First-principles data

According to SevenNet-l3i5 (machine-learned potential), rhombohedral Mg₂Zn₂S₃Te [R3m] (+0.75% isotropic strain within the (0001) plane) has an energy difference ΔE with respect to the unstrained lattice of 0.740 meV atom⁻¹ and a direction-averaged in-plane stress σ_ip (positive for tension) of 0.655 GPa. According to PBEsol, tetragonal AlPdAu₆ [I4/mmm] has a lowest ω_opt(Γ) (< 0 if imaginary) of 51.88 cm-1. At the PBEsol on HSE06 bands + SOC level, chalcopyrite AgAlS₂ [I4̄2d] (+1.2% isotropic strain within the (110) plane) shows an isotropically averaged electron mobility μ_e at 300 K of 316.0 cm²/Vs, a mean μ_e in the strained plane at 300 K of 317.8 cm²/Vs and an out-of-plane component of the electron mobility μ_n under in-plane strain (300 K) of 312.5 cm²/Vs. According to HSE06, LuTa2Ge2 [I4/mmm] has a DOS near E_F (about ±0.2 eV) of 0.227 states/eV per atom. At the r2SCAN level, orthorhombic Ti₃MoSi₂ [Fmm2] (under uniaxial strain of +2% in the [010] direction, other dimensions fixed) shows an average distance from each atom to its closest neighbor of 2.564 Å, a d_min(Ti–first shell) of 2.607 Å and a longest Ti–neighbour distance in the first coordination sphere of 3.295 Å. At the r2SCAN level, tetragonal BaSiCl₅F [I4mm] shows a direction-averaged optical dielectric constant of 2.384, a directionally averaged long-wavelength refractive index of 1.544 and a n_e − n_o of -0.072. At the PBEsol level, hexagonal CaNi₃In₂ [P6/mmm] shows an elastic tensor component C33 of 231.8 GPa, an elastic tensor component C44 of 57.61 GPa, a Drude ħω_p (rms average over x, y and z) of 4.503 eV, an intraband plasma frequency ω_p (E ∥ ab) of 2.711 eV, a free-carrier plasma energy in the c direction of 6.792 eV and a direction-averaged ρλ of 15.41 10⁻¹⁶ Ω m². According to r2SCAN, hcp Mg [P6₃/mmc] has a cell volume per atom of 22.6 A^3/atom. Experiment gives it a volume of 23.79 Å³/atom (diffraction). At the PBEsol level, trigonal VMo₂ [P3̄m1] shows a direction-averaged ρλ of 7.237 10⁻¹⁶ Ω m², a resistivity–mean free path product in the basal plane of 7.850 10⁻¹⁶ Ω m², a c-axis resistivity–mean free path product of 6.260 10⁻¹⁶ Ω m², a Poisson's ratio (Voigt–Reuss–Hill average) of 0.322, an aggregate compressional wave velocity V_P of 6.512 km/s and a speed of sound (shear waves, polycrystal) of 3.338 km/s. At the r2SCAN+SOC level, Fe3PtN [Pm-3m] shows a DOS near E_F (about ±0.2 eV) of 0.669 states/eV per atom, a maximum site-projected spin moment of 2.832 Bohr magnetons and a largest magnitude of the atomic orbital moment μ_L of 0.123 Bohr magnetons. According to LDA, cubic BeCd₃Te₄ [P4̄3m] has a n_e − n_o of 0.000. According to vdW-DF2, tetragonal CsRbLi₂S₂ [P4mm] has a ΔE_f of -1.42 eV/atom.